Computed values

## K2S [Fm-3m], (111) surface, 4.2 Å film
vdW-DF-cx results
remark: doubtful: it includes the strain energy of another functional's geometry
surface energy: 0.27 J/m2

## rhombohedral TiVC2 [R-3m, #166], neutral interstitial C (C_i), 28-atom cell
DFT-PBE results
largest shift of a host atom: 1.623 Å

## trigonal Ge3SSeTe [P3m1, #156]
SevenNet-l3i5 (machine-learned potential) results
remark: doubtful: it relaxed to a cell whose proportions differ from the given one's by over 8%
energy of formation: -0.16 eV/atom

## GeSi2C2Sn [Cm], (010) surface, 5.1 Å film
vdW-DF-C09 results
remark: doubtful: it includes the strain energy of another functional's geometry
surface energy: 1.70 J/m2

## orthorhombic NbW [Cmmm, #65], (010) surface, 4.6 Å film
DFT-PBE results
computed band gap: 0.00 eV

## GaAl2As3 [Immm], (001) surface, 16.8 Å film
DFT (LDA) results
work function: 4.67 eV

## alpha-trisilicon tetranitride [P31c, #159], Ge replacing N (GeN) (site 2 of 4), 1 in 16
DFT-PBE results
remark: doubtful
computed widest gap near the Fermi level: 1.457 eV
lab value: undoped Si3N4 (P31c): optical gap = 5.6 eV (powder, diffuse reflectance edge)

## Hf2Sn2Se5S3, two-dimensional crystal
SCAN results
electron affinity: 6.21 eV

## Fe4Ni [C2/m]
PET-OMat-S (machine-learned potential) results
remark: without LO-TO splitting
top optical phonon: 292 cm-1

## rhombohedral In2AlGaO6 [R3, #146]
DFT-PBE results
mean electron mass: 0.23 m_e

## tetragonal AlGaP2 [P-4m2, #115]
GFN1-xTB (tight binding) results
energy of mixing from AlP and GaP in the F-43m structure: -46.37 meV/atom

## cubic ThB6 (thorium hexaboride) [Pm-3m, #221], (311) surface, 3.7 Å film
SevenNet-0 (machine-learned potential) results
surface energy: 1.70 J/m2

## rhombohedral CdP2SnS6 [R-3, #148], two-dimensional crystal, 3 layers
DFT (r2SCAN) results
electron affinity: 3.89 eV

## monoclinic In8Se7S [Pm, #6]
PET-OMAD-S+D3(BJ) (machine-learned potential) results
shear modulus (Hill average): 15.76 GPa
Young's modulus (Hill average): 41.12 GPa
Poisson's ratio (Hill average): 0.304

## antifluorite dimagnesium germanide [Fm-3m, #225], (111) surface, 3.7 Å film
DFT-PBEsol results
electron affinity: 2.89 eV

## hexagonal ScAuGe [P63mc, #186]
r²SCAN+SOC results
density of states within about 0.2 eV of the Fermi level: 0.282 states/eV per atom

## rhombohedral TiBiRu2O6 [R3, #146]
DFT (r2SCAN) results
remark: doubtful: it includes the strain energy of another functional's geometry
energy of formation: -1.58 eV/atom

## wurtzite MgO [P63mc], (10-10) surface, 5.7 Å film
MACE-MPA-0 (machine-learned potential) results
surface energy: 1.29 J/m2
lab value: MgO (Fm-3m): mean surface energy = 1 J/m² (298 K, in vacuum)

## monoclinic Hg3O2Cl2 [P21/c, #14]
HSE06@PBE results
computed band gap: 1.26 eV

## gamma-GaSe [R3m], Br substituting for Se (site 2 of 2), under -1.5% of biaxial strain in the (0001) plane, 12.5% Br
optB88-vdW results
computed widest gap near the Fermi level: 0.767 eV
computed gap between filled and empty levels: 0.000 eV
lab value: undoped GaSe (R3m): band gap = 2.0 eV

## Ta2Ga3 [P4/m]
PET-OMat-S (machine-learned potential) results
elastic constant C44: 67.83 GPa

## orthorhombic In5GaAl2P6Sb2 [Fmm2, #42]
DFT-PBEsol results
volume: 25.3 Å³/atom

## GeSn3 [P2/m], neutral Ge vacancy, 32-atom cell, Sn-rich
PET-OMat-S (machine-learned potential) results
defect formation energy: 1.01 eV

## orthorhombic TiTaW2 [Cmm2, #35]
DFT (LDA) results
density of states within about 0.2 eV of the Fermi level: 1.085 states/eV per atom
mean Fermi velocity: 3.849 10⁵ m/s
shear modulus (Hill average): 77.68 GPa
Young's modulus (Hill average): 209.8 GPa
Poisson's ratio (Hill average): 0.350
longitudinal speed of sound in a polycrystal: 4.657 km/s